First-principles data

In₂MnSnTe₄ (No. 121) | PBEsol | highest spin magnetic moment among all atomic sites 4.039 μB
Ce2Zn17 (R-3m) | PBEsol | highest spin magnetic moment among all atomic sites 0.644 μB
MnPS₃ (No. 12), sheared by +3.6% between the [010] and [100] axes | PBE | highest spin magnetic moment among all atomic sites 4.128 μB; vs experiment: unstrained MnPS3 (C2/m): ordered moment = 4.43 μB (for Mn, by neutron diffraction)
AsCuLuNi (No. 141) | PBE | highest spin magnetic moment among all atomic sites 0.000 μB